First-principles data

With PBE, we obtain for Sn2CdSeTe2 (P3m1) (remark: doubtful) a density of states N(E) averaged over approximately EF ± 0.2 eV of 0.063 states/eV per atom.

Calculations on MgCdZn4O6 (P2/m) (biaxially strained by -0.8% in the (001) plane) with PBEsol (remark: doubtful) yield a mh* (harmonic average over directions) of 0.705 mₑ.

Calculations on In2GaP3 (I-4m2) with MACE-MPA-0 (machine-learned potential) yield an average volume per atom of 24.7 Å³ per atom.

Calculations on cubic perovskite cesium lead iodide with PET-MAD-S 1.6+D3(BJ) (machine-learned potential) yield a formation energy of -1.38 eV/atom. In the lab, CsPbI3 (Pnma) shows a formation enthalpy of -538.9 kJ/mol (solution calorimetry in DMSO).

Calculations on Sc2ZrSiO7 (Cmc21) with LDA (remark: doubtful: it includes the strain energy of another functional's geometry) yield a formation energy of -3.48 eV/atom.

With PBE, we obtain for Hf2Zr3Se10 (C2/m) a formation energy of -1.02 eV/atom.

Calculations on PbHgS2 (R-3m) with SevenNet-l3i5 (machine-learned potential) (remark: without LO-TO splitting) yield a highest optical phonon frequency at Γ of 239 cm-1.

Calculations on CSi9 (R3m) with r2SCAN yield a density of states N(E) averaged over approximately EF ± 0.2 eV of 0.030 states/eV per atom.